Calculated properties

MACE-MPA-0 (machine-learned potential) gives the Ba-Zn-Pb compound BaZnPb2 (space group I4/mmm) ([110] axis strained uniaxially by +1%) a volume of 31.3 Å³ per atom.
PBEsol predicts that MnFePd3Ni3 (space group C2/m) has a volume of 12.5 Å³ per atom.
HSE06 gives the uranium palladium antimonide UPdSb2 (space group P4/nmm) (remark: not the ground state; doubtful) a volume of 23.1 Å³ per atom.
PBEsol gives Fe3Ir2Ni5 (space group P3m1) (+1.5% uniaxial strain along [0001]) a volume of 11.7 Å³ per atom.
r²SCAN predicts that the barium zinc oxide Ba2ZnO3 (space group Immm) has a volume of 17.6 Å³ per atom. Experiment gives Ba2ZnO3 (C2/c) a volume of 17.36 Å³/atom (diffraction).
PET-MAD-S 1.6 (machine-learned potential) predicts that the vanadium molybdenum oxide V2MoO8 (space group Cmm2) has a volume of 13.3 Å³ per atom. In the lab, it shows a volume of 13.18 Å³/atom (diffraction).
BEEF-vdW predicts that the barium lutetium bismuth oxide Ba2LuBiO6 (space group Fm-3m) has a volume of 16.2 Å³ per atom.
PBEsol predicts that the Nb-Ru-Ir compound Nb3Ru5Ir4 (space group Pmmm) has a volume of 14.4 Å³ per atom.
PET-MAD-S 1.6 (machine-learned potential) gives the Ag-Li compound Ag5Li3 (space group P4/mmm) a volume of 17.7 Å³ per atom.
SevenNet-l3i5 (machine-learned potential) predicts that NiRhCu3 (space group Imm2) has a volume of 12.3 Å³ per atom.
HSE06 predicts that the lanthanum tantalum sulfide La3TaS7 (space group Cmcm) (ε_biax = +3% in the (001) plane) has a volume of 25.2 Å³ per atom.
rev-vdW-DF2 gives ZrS2I2 (space group P-1) (+1% biaxial strain in the (001) plane) a volume of 30.8 Å³ per atom.
LDA predicts that L21 MnCo2Si (ε_biax = +1.2% in the (001) plane) has a volume of 10.6 Å³ per atom. In the lab, unstrained MnCo2Si (Fm-3m) shows a volume of 11.09 Å³/atom (diffraction).
MS0 predicts that Hf2Ir2Co2InPb (space group P-4m2) has a volume of 16.4 Å³ per atom.
PET-OMat-S (machine-learned potential) predicts that the calcium rhodium zinc oxide Ca2RhZnO6 (space group C2/m) has a volume of 11.9 Å³ per atom.
PBEsol predicts that Cs2SiH6 (space group Fm-3m) ([001] axis strained uniaxially by +1%) has a volume of 16.1 Å³ per atom.
PBEsol predicts that Fe2CrCSn (space group P4/mmm) (ε_biax = +1% in the (001) plane) has a volume of 11.6 Å³ per atom.
MS-B86bl gives Ir2Si (space group P-62m) a volume of 13.8 Å³ per atom.
PBEsol gives CdPb3S3Se (space group Pmmm) a volume of 25.0 Å³ per atom.
PBEsol gives CaSc2O4 (calcium scandate) (space group Pnma) (under 20 GPa) a volume of 10.3 Å³ per atom. Experimentally, CaSc2O4 (Pnma) at ambient pressure has a volume of 11.80 Å³/atom (diffraction).
r²SCAN predicts that Mg3Au2Zn (space group Cmmm) has a volume of 17.3 Å³ per atom.
CHGNet 0.3.0 (machine-learned potential) predicts that ordered Na0.5Li0.5BC (space group P-6m2) ([0001] axis strained uniaxially by +1%) has a volume of 8.8 Å³ per atom.
PET-OMat-S (machine-learned potential) predicts that the zirconium nickel germanide Zr3Ni4Ge4 (space group Immm) has a volume of 15.2 Å³ per atom.
r2SCAN+D3(BJ)-ATM predicts that C16H8Br8GaS4Se8 (space group C2/c) ([001] axis strained uniaxially by -1%) has a volume of 18.9 Å³ per atom. Experimentally, unstrained C16H8Br8GaS4Se8 (C2/c) has a volume of 19.03 Å³/atom (293 K, diffraction).
r2SCAN+D3(BJ) predicts that the titanium tin niobium selenide TiSn2NbSe8 (space group P3m1) has a volume of 24.2 Å³ per atom.
PET-OMat-S (machine-learned potential) predicts that ordered In0.25Ga0.75P0.5Sb0.5 (space group I-4m2) has a volume of 26.8 Å³ per atom.
r²SCAN predicts that the Sc-Zr-Ru-In compound ScZrRuIn (space group P4mm) has a volume of 19.6 Å³ per atom.
HSE06+D3(BJ) predicts that C10H4Cl5NO2S (space group P-1) ([001] axis strained uniaxially by -2%) has a volume of 15.2 Å³ per atom. In the lab, unstrained C10H4Cl5NO2S (P-1) shows a volume of 15.86 Å³/atom (294 K, diffraction).
PBEsol predicts that the scandium iron carbide ScFeC2 (space group Amm2) (ε_biax = +1.6% in the (001) plane) has a volume of 10.5 Å³ per atom.
PET-OMat-S (machine-learned potential) predicts that the niobium molybdenum aluminum carbide Nb3MoAl2C2 (space group P3m1) has a volume of 14.5 Å³ per atom.
MACE-MPA-0+D3(BJ) (machine-learned potential) gives Bi3SbS2Te4 (space group R3m) (ε_biax = -3.6% in the (0001) plane) a volume of 29.5 Å³ per atom.
PBEsol gives the Ti-Mn-Au compound Ti4MnAu3 (space group P4/mmm) a volume of 15.5 Å³ per atom.